Crystal, Space group, System, experiment, Theory, Remark, Result
WPb2, No. 180, in the unit cell of WSn2, -, r2SCAN, -, mean nearest-neighbour distance 2.903 Å; mean distance d_avg of the 10 nearest atoms from the Pb site 2.967 Å
Al2O3, Pbcn, -, Al2O3 (R-3c): volume 8.53 Å³/atom (diffraction), PET-MAD-S 1.6+D3(BJ) (machine-learned potential), -, mean atomic volume 8.3 Å3/atom
silica (SiO2), No. 9, -4.5% axial strain in the [100] direction, "SiO2 (Cc): a = 18.49, b = 4.991 Å (single crystal, single-crystal X-ray diffraction, on the paper's own axes); unstrained SiO2 (tridymite, Cc): density 2.3 g/cm³", PBEsol, -, lattice parameter a 4.856 Å; c 8.454 Å; density 2.201 g/cm³; mean nearest-neighbour distance 1.617 Å; shortest center-to-vertex distance in the Si coordination polyhedron 1.614 Å; longest Si–neighbour distance in the first coordination sphere 1.624 Å
Cd2SSe, No. 187, "(0001) biaxial strain, ε = +2.4%", -, PBEsol+D3, -, computed VBM–CBM gap 0.20 eV
Pd6GeBi, No. 166, -, -, PBE, -, density of states within about 0.2 eV of the Fermi energy 0.599 states/eV per atom
GaNb2AsS4, No. 164, -, -, PET-OMat-S (machine-learned potential), -, Hill-averaged shear modulus G_H 15.31 GPa; Hill Young's modulus E_H 42.87 GPa; elastic stiffness constant C11 129.9 GPa; elastic stiffness constant C12 54.47 GPa; elastic stiffness constant C13 28.16 GPa; elastic stiffness constant C33 161.5 GPa
fcc gold, -, -, volume 16.96 Å³/atom (diffraction), revPBE, -, mean atomic volume 18.6 Å3/atom
MnZn4S5, No. 156, ordered P3m1 structure with 10% unlike-atom pairs, -, PBE, -, mean atomic volume 20.6 Å3/atom
Co2Ni3Cu2, No. 160, "(0001) biaxial strain, ε = -1%", -, PBE, -, density of states within about 0.2 eV of the Fermi energy 1.004 states/eV per atom; degree of spin polarisation around E_F -64.92 %; largest atomic spin magnetic moment 1.765 Bohr magnetons; strain energy 2.835 meV per atom; avg. in-plane stress (+ = tension) -4.232 GPa
GeSiN2O, No. 4, "(010) biaxial strain, ε = +0.75%", -, PBE+D3, -, computed lowest direct band-gap energy E_dir 3.773 eV
Cr2MoCN2, Amm2, at 6 GPa, -, PBEsol, -, mean atomic volume 8.5 Å3/atom
scandium aluminate (ScAlO3), No. 161, -1.2% axial strain in the [0001] direction, "unstrained ScAlO3 (Pnma): volume 9.30 Å³/atom (293 K, diffraction)", PBEsol, -, mean atomic volume 9.7 Å3/atom
YScGa2N4, I-4, -, -, PBEsol, -, enthalpy of formation -1.05 eV/atom
Hf2Au, No. 139, -, -, PBEsol, -, density of states within about 0.2 eV of the Fermi energy 0.363 states/eV per atom; Fermi-surface average of v_F 4.939 10⁵ m/s; ħω_p (directional average) 3.767 eV; ω_p (basal plane) 3.860 eV; Drude plasma energy ħω_p along the c axis 3.575 eV; orientationally averaged ρλ figure of merit 19.47 10⁻¹⁶ Ω m²
wurtzite aluminum phosphide, -, "(11-20) biaxial strain, ε = -3.6%", -, GFN1-xTB (tight binding), -, min. optical phonon freq. at Γ (imag. as negative) 83.15 1/cm
InGaAlSb3, No. 156, -, -, PBEsol, -, bulk modulus K 49 GPa
SnMoS2Se2, No. 156, "(0001) biaxial strain, ε = +1.5%", -, rVV10, -, density of states within about 0.4 eV of the Fermi energy 0.285 states/eV per atom; strain energy 4.698 meV per atom; avg. in-plane stress (+ = tension) 1.900 GPa
Sr2ScTaO6, No. 123, -, -, HSE06, -, computed VBM–CBM gap 2.62 eV
CuAu-ordered GaAlN2, -, -3% axial strain in the [001] direction, -, LDA, -, strain energy 5.100 meV per atom
K4CuCrS4, No. 23, "(001) biaxial strain, ε = +2%", -, LDA, -, mean atomic volume 24.2 Å3/atom
Sn4ZrGe5, No. 160, -, -, r2SCAN, -, mean atomic volume 29.0 Å3/atom
CoRhAsBi, No. 156, -, -, LDA, -, density of states within about 0.2 eV of the Fermi energy 0.721 states/eV per atom; Fermi-surface average of v_F 4.367 10⁵ m/s
Tc2N, No. 194, -, -, LAK, doubtful: it includes the strain energy of another functional's geometry, enthalpy of formation -0.22 eV/atom
Zn6S5Se, No. 156, -, -, PBEsol, -, computed lowest direct band-gap energy E_dir 1.549 eV